Simulation summary

r2SCAN+rVV10 predicts that CaSnSe2 (I41/amd) has a computed energy band gap of 0.75 eV.
HSE06 gives rhombohedral NaScSe₂ (R-3m) a computed energy band gap of 2.21 eV.
Experiment gives BaSi2O2N2 (phase not stated) a band gap of 6.6 eV. HSE06 predicts that orthorhombic BaSi₂O₂N₂ (Pbcn) has a computed energy band gap of 4.46 eV.
G0W0 with spin-orbit coupling gives rhombohedral ScIn(BO₃)₂ (R-3) a computed energy band gap of 6.81 eV.
HSE06 predicts that orthorhombic SrCaMgAs₂ (Cmc2₁) has a computed energy band gap of 1.53 eV.
HSE06 gives rhombohedral Rb₂MnSn₃O₈ (R3m) a computed energy band gap of 2.11 eV.
r2SCAN+U predicts that rhombohedral CoAl₃O₆ (R3) has a computed energy band gap of 3.35 eV.
As measured, SrBi2O6 (P-31m) has an optical gap of 1.93 eV (diffuse reflectance). GW (G0W0 from r2SCAN) gives trigonal SrBi₂O₆ (P-31m) a computed energy band gap of 3.10 eV.
r²SCAN gives hexagonal La₂PtGe₃ (P6/mmm) a computed energy band gap of 0.00 eV.
HSE06 gives rhombohedral Sb₂TeI (R-3m) (remark: without spin-orbit coupling) a computed energy band gap of 0.00 eV.
HSE06 predicts that tetragonal CuGaGeS₄ (I-4) has a computed energy band gap of 2.76 eV.
HSE06 predicts that rhombohedral ordered MgSe₀.₇₅S₀.₂₅ (R3m) has a computed energy band gap of 3.65 eV.
r²SCAN predicts that tetragonal HfNbO₄ (I4₁md) has a computed energy band gap of 0.30 eV.
HSE06 gives CaMnSe2 (R-3m) a computed energy band gap of 2.68 eV.
r²SCAN predicts that tetragonal LiCu₂P₂ (I4/mmm) has a computed energy band gap of 0.00 eV.
HSE06 predicts that BeAl2SiN4 (Pc) has a computed energy band gap of 6.42 eV.
HSE06 gives orthorhombic YAlSe₃ (Ama2) a computed energy band gap of 2.72 eV.
HSE06 predicts that triclinic CaNbO₄ (P-1) has a computed energy band gap of 4.71 eV.
As measured, CdGa2S4 (I-4) has a band gap of 3.58 eV (reflection spectra). r²SCAN predicts that defect chalcopyrite CdGa2S4 (I-4) has a computed energy band gap of 2.73 eV.
Experiment gives TeO3 (R-3c) a band gap of 3.1 eV (reanalysis of a published diffuse reflectance spectrum). HSE06 gives beta-TeO₃ a computed energy band gap of 2.93 eV.
DD-r2SCANH gives orthorhombic Li(NH₃)BH₄ (Pnma) a computed energy band gap of 9.88 eV.
HSE06 gives orthorhombic KLi₂Sb (Pmmn) a computed energy band gap of 1.54 eV.
HSE06 gives orthorhombic BaCaSi (Pnma) a computed energy band gap of 0.66 eV.
r²SCAN gives orthorhombic FeGaAl (Pmmm) a computed energy band gap of 0.00 eV.
PBEsol predicts that hexagonal Th₂NbB₆C₃ (P6/mmm) has a computed energy band gap of 0.00 eV.
HSE06 gives Sr3SiS4 (Pmmm) a computed energy band gap of 1.73 eV.
G0W0 with spin-orbit coupling gives monoclinic ordered Hg₀.₅Cd₀.₅O (C2/m) a computed energy band gap of 2.03 eV.
Measurements on PdSeS (alloy, Pbca) find a band gap of 0.65 eV. an optimally tuned hybrid with spin-orbit coupling gives orthorhombic PdSeS (P2₁2₁2₁) a computed energy band gap of 0.63 eV.
HSE06 predicts that tetragonal CuGa₃As₂Se₂ (P-4m2) has a computed energy band gap of 1.04 eV.
GW (G0W0 from r2SCAN) predicts that tetragonal BeCdGe₂As₄ (I-4) (start: r²SCAN) has a computed energy band gap of 1.12 eV.
HSE06 predicts that K2ZrGe2O7 (C2/c) has a computed energy band gap of 5.90 eV.
Measurements on BaS (Fm-3m) find a band gap of 3.8 eV (rock salt). HSE06 gives rock-salt BaS (Fm-3m) a computed energy band gap of 3.14 eV.